{"compound": "SrZn₂Sb₂ (strontium zinc antimonide)", "space_group": "P3̄m1", "system": "at 2 GPa", "method": "DFT (PBEsol)", "cell volume per atom [Å³/atom]": 25.3, "experiment": "SrZn2Sb2 (P-3m1) at ambient pressure: volume = 27.06 Å³/atom (diffraction)"}
{"compound": "rock-salt InN", "method": "MS2", "cell volume per atom [Å³/atom]": 12.6, "experiment": "InN (P63mc): volume = 15.39 Å³/atom (diffraction)"}
{"compound": "spinel Si₃N₄", "method": "MS2", "cell volume per atom [Å³/atom]": 8.3, "experiment": "Si3N4 (P63/m): volume = 10.40 Å³/atom (295 K, diffraction)"}
{"compound": "intermetallic CoNi₂Al₂", "space_group": "Imm2", "method": "DFT (PBE)", "cell volume per atom [Å³/atom]": 12.0}
{"compound": "AlBNAs", "space_group": "Pmm2", "system": "at 12 GPa", "method": "DFT-LDA", "cell volume per atom [Å³/atom]": 11.0}
{"compound": "In3AlP2As2", "space_group": "Pmm2", "system": "Pm order", "method": "DFT (r2SCAN)", "cell volume per atom [Å³/atom]": 25.6}
{"compound": "eldfellite (NaFeS₂O₈)", "method": "PET-OMat-S (machine-learned potential)", "cell volume per atom [Å³/atom]": 13.1}
{"compound": "ordered In₀.₅Ga₀.₅As", "space_group": "P3m1", "method": "DFT (PBE)", "cell volume per atom [Å³/atom]": 26.7}
{"compound": "TaWMo₂Se₈ (tantalum tungsten molybdenum selenide)", "space_group": "Cm", "system": "+0.75% uniaxial strain along [010]", "method": "GFN1-xTB (tight binding)", "cell volume per atom [Å³/atom]": 19.2}
{"compound": "Ag₂PdCoF₇ (silver palladium cobalt fluoride)", "space_group": "Imma", "method": "PBE+U", "cell volume per atom [Å³/atom]": 14.4}
{"compound": "ordered Cd₀.₅Zn₀.₅O", "space_group": "P3m1", "method": "PET-OMAD-S (machine-learned potential)", "cell volume per atom [Å³/atom]": 13.8}
{"compound": "CaMgGe (calcium magnesium germanide)", "space_group": "F4̄3m", "method": "SevenNet-0 (machine-learned potential)", "cell volume per atom [Å³/atom]": 26.2}
{"compound": "ordered MoSe₁.₅Te₀.₅", "space_group": "Imm2", "system": "+3% biaxial strain in the (010) plane", "method": "r2SCAN+D3(BJ)", "cell volume per atom [Å³/atom]": 22.7}
{"compound": "cubic double perovskite La₂MnCoO₆", "space_group": "Fm3̄m", "method": "DFT (PBE)", "cell volume per atom [Å³/atom]": 11.6}
{"compound": "FeSi-type OsSi", "system": "-2% biaxial strain in the (111) plane", "method": "DFT (PBEsol)", "cell volume per atom [Å³/atom]": 13.0, "experiment": "unstrained OsSi (P213): volume = 13.22 Å³/atom (diffraction)"}
{"compound": "gray As", "space_group": "R3̄m", "method": "DFT (PBEsol)", "cell volume per atom [Å³/atom]": 20.9, "experiment": "volume = 21.52 Å³/atom (299 K, diffraction)"}
{"compound": "WReO₆ (tungsten rhenium oxide)", "space_group": "P4/mmm", "system": "+1.5% biaxial strain in the (110) plane", "method": "WC", "cell volume per atom [Å³/atom]": 13.8}
{"compound": "ordered ZnSe₀.₈Te₀.₂", "space_group": "I4̄m2", "method": "DFT (PBEsol)", "cell volume per atom [Å³/atom]": 23.4}
{"compound": "double perovskite Gd₂ZnTiO₆", "method": "PBE+U", "cell volume per atom [Å³/atom]": 12.0}
{"compound": "intermetallic NiPtAg₂Au₄", "space_group": "P4/mmm", "method": "DFT (PBEsol)", "cell volume per atom [Å³/atom]": 15.9}
{"compound": "GeSi3", "space_group": "P3m1", "system": "-1.2% biaxial strain in the (0001) plane", "method": "CHGNet 0.3.0 (machine-learned potential)", "cell volume per atom [Å³/atom]": 20.9}
{"compound": "LiAlO2", "space_group": "R-3m", "method": "DFT (PBE)", "cell volume per atom [Å³/atom]": 10.0, "experiment": "LiAlO2 (P41212): volume = 10.43 Å³/atom (345 K, diffraction)"}
{"compound": "Fe5Ni", "space_group": "R-3m", "system": "+0.8% biaxial strain in the (11-20) plane", "method": "MEAM (force field)", "cell volume per atom [Å³/atom]": 13.6}
{"compound": "4H(b)-TaSe₂", "system": "-3.6% biaxial strain in the (0001) plane", "method": "DFT-LDA", "cell volume per atom [Å³/atom]": 19.2, "experiment": "unstrained TaSe2 (P63/mmc): volume = 21.75 Å³/atom (diffraction)"}
{"compound": "FeBN₂", "space_group": "P6̄m2", "method": "DFT-LDA", "cell volume per atom [Å³/atom]": 10.1}
{"compound": "intermetallic Sn₂Al", "space_group": "I4/mmm", "system": "-4.5% uniaxial strain along [110]", "method": "DFT (PBE)", "cell volume per atom [Å³/atom]": 24.4}
{"compound": "HfGe2SiO8", "space_group": "Pm", "method": "MACE-MPA-0 (machine-learned potential)", "cell volume per atom [Å³/atom]": 9.9}
{"compound": "antifluorite Mg₂Pb", "system": "+1.5% biaxial strain in the (001) plane", "method": "PET-OMat-S (machine-learned potential)", "cell volume per atom [Å³/atom]": 28.0, "experiment": "unstrained Mg2Pb (Fm-3m): volume = 26.38 Å³/atom (293 K, diffraction)"}
{"compound": "intermetallic Cu₁₅Al₄", "space_group": "P4/mmm", "system": "-1% biaxial strain in the (001) plane", "method": "DFT (PBE)", "cell volume per atom [Å³/atom]": 12.7}
{"compound": "rutile-type CaCl₂", "system": "at 3 GPa", "method": "MACE-MPA-0 (machine-learned potential)", "cell volume per atom [Å³/atom]": 27.0, "experiment": "CaCl2 (Pnnm) at ambient pressure: volume = 28.09 Å³/atom (diffraction)"}
{"compound": "PbSi₅N₈", "space_group": "R3̄m", "method": "GFN1-xTB (tight binding)", "cell volume per atom [Å³/atom]": 9.8}
{"compound": "Mg₂Cd₄S₃Se₃", "space_group": "P3m1", "system": "at 2 GPa", "method": "DFT (PBEsol)", "cell volume per atom [Å³/atom]": 24.8}